DFT results

Ti2In2O7 (C2/m, no. 12), -1% (001) biaxial strain
functional: HSE06
a-axis length: 6.406 angstrom
lattice parameter b: 8.990 angstrom
length of lattice vector c: 5.253 angstrom
crystal density: 4.879 g/cm3
nearest-neighbor distance averaged over all atoms: 1.874 angstrom
minimum first-shell distance around Ti: 1.785 angstrom

ReF6 (R-3)
functional: r²SCAN+D3(BJ)
a-axis length: 5.018 angstrom
length of lattice vector c: 13.49 angstrom
crystal density: 5.086 g/cm3
nearest-neighbor distance averaged over all atoms: 1.838 angstrom
lab value: ReF6 (cubic, Im-3m): density 4.06 g/cm³ (solid, not liquid)

Co4Ir3 (R3m, no. 160), uniaxial strain ε = -2% along [1-100]
functional: PBEsol
a-axis length: 2.587 angstrom
length of lattice vector c: 43.46 angstrom
crystal density: 15.86 g/cm3
nearest-neighbor distance averaged over all atoms: 2.508 angstrom
minimum first-shell distance around Co: 2.434 angstrom
longest center-to-vertex distance in the Co coordination polyhedron: 2.639 angstrom

Hf2IrRhCo2Ga2 (P-4m2)
functional: r²SCAN
a-axis length: 4.357 angstrom
length of lattice vector c: 6.183 angstrom
crystal density: 12.86 g/cm3
nearest-neighbor distance averaged over all atoms: 2.669 angstrom

B4 MgSe, uniaxial strain ε = -0.75% along [1-100]
functional: PBEsol
a-axis length: 4.199 angstrom
length of lattice vector c: 6.796 angstrom
crystal density: 3.287 g/cm3
nearest-neighbor distance averaged over all atoms: 2.565 angstrom
minimum first-shell distance around Se: 2.565 angstrom
longest center-to-vertex distance in the Se coordination polyhedron: 2.575 angstrom
lab value: unstrained MgSe (hexagonal, P63mc): a = 4.145, c = 6.723 Å; unstrained MgSe (rock salt, Fm-3m): density 4.21 g/cm³

rutile TiO2
functional: PBEsol
a-axis length: 4.594 angstrom
length of lattice vector c: 2.943 angstrom
crystal density: 4.270 g/cm3
nearest-neighbor distance averaged over all atoms: 1.944 angstrom
lab value: a = 4.594, c = 2.962 Å (rutile), density 4.25 g/cm³ (rutile, from X-ray cell)

PtCo2PdGe2 (Amm2, no. 38), pressure: 3 GPa
functional: PBEsol
a-axis length: 5.150 angstrom
lattice parameter b: 4.409 angstrom
length of lattice vector c: 6.969 angstrom
crystal density: 11.85 g/cm3
nearest-neighbor distance averaged over all atoms: 2.418 angstrom
minimum first-shell distance around Ge: 2.392 angstrom

V2TaHfO6 (R3, no. 146), pressure: 10 GPa
functional: r²SCAN
a-axis length: 5.073 angstrom
length of lattice vector c: 14.55 angstrom
crystal density: 8.559 g/cm3
nearest-neighbor distance averaged over all atoms: 2.021 angstrom
minimum first-shell distance around V: 2.040 angstrom
longest center-to-vertex distance in the V coordination polyhedron: 2.105 angstrom

Ag2Au6Mn (C2/m, no. 12), -1.2% (100) biaxial strain
functional: r²SCAN
a-axis length: 9.333 angstrom
lattice parameter b: 4.001 angstrom
length of lattice vector c: 8.650 angstrom
crystal density: 15.70 g/cm3
nearest-neighbor distance averaged over all atoms: 2.852 angstrom
minimum first-shell distance around Ag: 2.868 angstrom

InSc6YN8 (C2/m, no. 12)
functional: r²SCAN
a-axis length: 10.26 angstrom
lattice parameter b: 4.597 angstrom
length of lattice vector c: 9.135 angstrom
crystal density: 5.042 g/cm3
nearest-neighbor distance averaged over all atoms: 2.248 angstrom
∠(a, c) of the conventional cell: 116.5 °

Al4Ga4TeSe7 (P3m1, no. 156), -1.5% (0001) biaxial strain
functional: r²SCAN+D3(BJ)
a-axis length: 3.731 angstrom
length of lattice vector c: 32.92 angstrom
crystal density: 4.464 g/cm3
nearest-neighbor distance averaged over all atoms: 2.449 angstrom
minimum first-shell distance around Ga: 2.415 angstrom
longest center-to-vertex distance in the Ga coordination polyhedron: 2.575 angstrom

PNO2Cl6 (C2/m, no. 12)
functional: rev-vdW-DF2
remark: doubtful
a-axis length: 10.92 angstrom
length of lattice vector c: 5.883 angstrom

Ag4Pt4ScY3 (Cm, no. 8), uniaxial strain ε = +1.2% along [100]
functional: r²SCAN
a-axis length: 9.155 angstrom
lattice parameter b: 11.08 angstrom
length of lattice vector c: 5.227 angstrom
crystal density: 10.62 g/cm3
nearest-neighbor distance averaged over all atoms: 2.803 angstrom
minimum first-shell distance around Y: 2.852 angstrom

FeB-type ZrGe
functional: r²SCAN
a-axis length: 7.099 angstrom
lattice parameter b: 3.914 angstrom
length of lattice vector c: 5.410 angstrom
crystal density: 7.239 g/cm3
nearest-neighbor distance averaged over all atoms: 2.697 angstrom
minimum first-shell distance around Ge: 2.649 angstrom

Mo2VSi3C6 (P3m1, no. 156), uniaxial strain ε = +2% along [1-100]
functional: r²SCAN
a-axis length: 3.169 angstrom
length of lattice vector c: 15.91 angstrom
crystal density: 4.854 g/cm3
nearest-neighbor distance averaged over all atoms: 1.922 angstrom
minimum first-shell distance around Si: 1.894 angstrom
longest center-to-vertex distance in the Si coordination polyhedron: 1.927 angstrom

AuNiAg2 (P4/mmm, no. 123), pressure: 4.5 GPa
functional: r²SCAN
a-axis length: 2.805 angstrom
length of lattice vector c: 7.670 angstrom
crystal density: 12.97 g/cm3
nearest-neighbor distance averaged over all atoms: 2.673 angstrom
minimum first-shell distance around Ag: 2.629 angstrom
longest center-to-vertex distance in the Ag coordination polyhedron: 2.895 angstrom

Si3C2Sn (P3m1, no. 156), -0.75% (0001) biaxial strain
functional: r²SCAN
a-axis length: 3.448 angstrom
length of lattice vector c: 17.56 angstrom
crystal density: 4.169 g/cm3
nearest-neighbor distance averaged over all atoms: 2.014 angstrom
minimum first-shell distance around Sn: 2.143 angstrom
longest center-to-vertex distance in the Sn coordination polyhedron: 2.211 angstrom

Ni2AgIO6 (R3, no. 146)
functional: HSE06
remark: not the ground state
a-axis length: 5.260 angstrom
length of lattice vector c: 14.54 angstrom
crystal density: 6.407 g/cm3
nearest-neighbor distance averaged over all atoms: 1.956 angstrom
minimum first-shell distance around Ni: 2.012 angstrom
longest center-to-vertex distance in the Ni coordination polyhedron: 2.223 angstrom

BiMgRbCl6 (P312, no. 149), pressure: 3 GPa
functional: HSE06
a-axis length: 6.769 angstrom
length of lattice vector c: 6.362 angstrom
crystal density: 3.496 g/cm3
nearest-neighbor distance averaged over all atoms: 2.568 angstrom

chalcopyrite GaAgS2 (I-42d, no. 122)
functional: PBEsol
a-axis length: 5.651 angstrom
crystal density: 4.793 g/cm3
nearest-neighbor distance averaged over all atoms: 2.341 angstrom
lab value: a = 5.757 Å, density 4.7 g/cm³ (chalcopyrite, 298 K)

Lu2SSe2 (Immm, no. 71), uniaxial strain ε = -2% along [001]
functional: r²SCAN
a-axis length: 3.903 angstrom
lattice parameter b: 5.581 angstrom
length of lattice vector c: 11.78 angstrom
crystal density: 6.991 g/cm3
nearest-neighbor distance averaged over all atoms: 2.728 angstrom
minimum first-shell distance around Lu: 2.696 angstrom

BiSnIn (Pnma, no. 62)
functional: r²SCAN
a-axis length: 9.673 angstrom
lattice parameter b: 3.271 angstrom
length of lattice vector c: 11.14 angstrom
crystal density: 8.336 g/cm3
nearest-neighbor distance averaged over all atoms: 3.184 angstrom

alpha-Al2SrO4
functional: r²SCAN
a-axis length: 5.168 angstrom
lattice parameter b: 8.814 angstrom
length of lattice vector c: 8.452 angstrom
crystal density: 3.554 g/cm3
nearest-neighbor distance averaged over all atoms: 1.861 angstrom
∠(a, c) of the conventional cell: 93.48 °
lab value: a = 8.447, b = 8.816, c = 5.163 Å (diffraction, on the paper's own axes)

HfN (P6_3/mmc, no. 194)
functional: r²SCAN
a-axis length: 3.133 angstrom
length of lattice vector c: 5.415 angstrom
crystal density: 13.89 g/cm3
nearest-neighbor distance averaged over all atoms: 2.259 angstrom
lab value: HfN (NaCl type, Fm-3m): density 13.936 g/cm³ (powder, 302 K, X-ray diffraction)

FeRb2F5 (P4/mmm, no. 123), uniaxial strain ε = -3% along [001]
functional: HSE06
a-axis length: 6.366 angstrom
length of lattice vector c: 3.847 angstrom
crystal density: 3.427 g/cm3
nearest-neighbor distance averaged over all atoms: 2.187 angstrom
minimum first-shell distance around F: 1.923 angstrom
longest center-to-vertex distance in the F coordination polyhedron: 1.923 angstrom

BiScNa2Se2S2 (P2/m, no. 10), +1.5% (001) biaxial strain
functional: HSE06
a-axis length: 7.063 angstrom
lattice parameter b: 4.039 angstrom
length of lattice vector c: 7.164 angstrom
crystal density: 4.509 g/cm3
nearest-neighbor distance averaged over all atoms: 2.770 angstrom
minimum first-shell distance around Se: 2.760 angstrom

C7H6ClN3O4S2 (P1)
functional: HSE06+D3
a-axis length: 4.869 angstrom
lattice parameter b: 6.361 angstrom
length of lattice vector c: 8.910 angstrom
crystal density: 1.880 g/cm3
nearest-neighbor distance averaged over all atoms: 1.245 angstrom
minimum first-shell distance around O: 1.420 angstrom
lab value: a = 4.875, b = 6.401, c = 8.98 Å (single crystal, 293 K, single-crystal X-ray diffraction, on the paper's own axes)

Co8Ti (I4/mmm, no. 139)
functional: PBEsol
a-axis length: 7.436 angstrom
length of lattice vector c: 3.496 angstrom
crystal density: 8.923 g/cm3
nearest-neighbor distance averaged over all atoms: 2.397 angstrom
minimum first-shell distance around Ti: 2.525 angstrom
longest center-to-vertex distance in the Ti coordination polyhedron: 2.526 angstrom

CuO (R3m, no. 160), +0.8% (0001) biaxial strain
functional: r²SCAN
a-axis length: 3.143 angstrom
length of lattice vector c: 23.61 angstrom
crystal density: 5.883 g/cm3
nearest-neighbor distance averaged over all atoms: 1.924 angstrom
minimum first-shell distance around O: 1.923 angstrom
longest center-to-vertex distance in the O coordination polyhedron: 1.948 angstrom
lab value: unstrained CuO (monoclinic, C2/c): density 6.45 g/cm³ (293 K)

NbNi (Pm-3m, no. 221)
functional: r²SCAN
a-axis length: 3.061 angstrom
crystal density: 8.775 g/cm3
nearest-neighbor distance averaged over all atoms: 2.651 angstrom

CrLiKO4 (I-4, no. 82), +2% (001) biaxial strain
functional: HSE06
a-axis length: 5.668 angstrom
length of lattice vector c: 7.811 angstrom
crystal density: 2.144 g/cm3
nearest-neighbor distance averaged over all atoms: 1.848 angstrom
minimum first-shell distance around O: 1.631 angstrom
longest center-to-vertex distance in the O coordination polyhedron: 1.631 angstrom

V2NbZrN4 (P4/mmm, no. 123)
functional: r²SCAN
a-axis length: 3.100 angstrom
length of lattice vector c: 8.747 angstrom
crystal density: 6.756 g/cm3
nearest-neighbor distance averaged over all atoms: 2.156 angstrom